Simulation summary

EAM (force field) predicts that B2 CoAl (Pm$\bar{3}$m) (remark: without LO-TO splitting) has a highest-frequency Γ mode without LO–TO splitting of 293 cm-1.
HSE06@PBE gives orthorhombic ZnGeN$_{2}$ (under biaxial strain of +4.5% in the (001) plane, other dimensions fixed) a computed direct band gap of 2.503 eV. In experiments on unstrained ZnGeN2 (Pna21), the band gap is 3.2 eV (powder, diffuse reflectance at room temperature).
DFT-PBE predicts that NbZr2O6 (P-3m1) (+1% biaxial strain in the (11-20) plane) has a relative change in the (11$\bar{2}$0) interplanar spacing of -1.054 %.
DFT-PBEsol predicts that V$_{6}$PN$_{2}$ (P$\bar{3}$1m) ([11$\bar{2}$0]–[1$\bar{1}$00] shear strain: +4.5%) has a DOS within ~0.2 eV of E$_{F}$ of 0.739 states/eV per atom, a strain-induced change in total energy of 5.317 meV atom⁻¹ and a shear stress of 3.097 GPa.
DFT-PBEsol predicts that a freestanding sheet of TiMoTe$_{4}$ (remark: doubtful) has an electron work function of 5.0 eV.
DFT (LDA) gives CoAuTl$_{3}$ (P3m1) a DOS within ~0.2 eV of E$_{F}$ of 0.414 states/eV per atom.
PET-OMAD-S (machine-learned potential) gives ordered Cd$_{0.5}$Zn$_{0.5}$Te (P3m1) a volume of 31 Å3/atom.
SevenNet-l3i5 (machine-learned potential) predicts that Ta$_{2}$WVP$_{4}$ (P3m1) has a Hill shear modulus of 105.5 GPa, an aggregate Young's modulus Y (VRH) of 272.1 GPa, an elastic stiffness c11 of 292.9 GPa, an elastic stiffness c12 of 130.5 GPa, an elastic stiffness c13 of 176.6 GPa and an elastic stiffness c33 of 449.6 GPa.
GFN1-xTB (tight binding) predicts that ordered W$_{0.75}$Mo$_{0.25}$Se$_{2}$ (P$\bar{6}$m2) (under 4 GPa) has a volume of 18 Å3/atom.
AM05 gives antiperovskite Ca$_{3}$PbO (Pm$\bar{3}$m) (+2% uniaxial deformation along [110], cell otherwise fixed) a lowest optical phonon frequency at Γ (imaginary shown as negative) of 93.53 cm-1.
rev-vdW-DF2 gives beta-PbO (Pbcm) (input symmetry: Pca21, No. 29) a volumetric mass density of 9.433 g/cm^3, an average nearest-neighbor distance of 2.258 Å, an a-axis lattice constant of 5.942 Å, a lattice parameter b of 5.527 Å, a c of 4.785 Å and a minimum distance from Pb to any other atom of 2.258 Å. Experiment gives PbO (Pbcm) a density of 9.642 g/cm³ (orthorhombic) and a = 5.891, b = 5.489, c = 4.775 Å (diffraction, on the paper's own axes).
rev-vdW-DF2 predicts that MnPS3 (C2/m) (-0.8% biaxial strain in the (001) plane) has a largest local magnetic moment (spin contribution) of 4.141 μ_B, a strain-induced change in total energy of 1.201 meV atom⁻¹ and an average in-plane stress (tensile positive) of -1.086 GPa. Experiment gives unstrained MnPS3 (C2/m) an ordered moment of 4.43 μB (for Mn, by neutron diffraction).